First-principles data

r2SCAN+D4 predicts that orthorhombic Ag₂SO₄ (space group No. 70) has a V/N of 13.5 Å³/atom. Experimentally, it has a volume of 13.40 Å³/atom (diffraction). DFT-PBEsol predicts that Ba1 Cd1 H4 (space group No. 11) has a V/N of 14.3 Å³/atom. r2SCAN+U predicts that F3 Mn1 (space group No. 14) has a V/N of 13.1 Å³/atom. Experiment gives F3 Mn1 (C2/c) a volume of 12.55 Å³/atom (diffraction). r2SCAN+rVV10 predicts that Cl5 O5 Pa3 (space group No. 38) has a V/N of 22.0 Å³/atom. DFT-PBE predicts that Ta8GeTe2 (space group I4/mmm) has a V/N of 20.3 Å³/atom. r2SCANh gives B1 Cu1 S2 (space group No. 21) a V/N of 14.1 Å³/atom. vdW-DF-cx predicts that Br6 Ru1 Sn2 (space group No. 148) has a V/N of 28.9 Å³/atom. DFT-r2SCAN predicts that Ac1 Cl1 S1 (space group No. 129) has a V/N of 30.0 Å³/atom.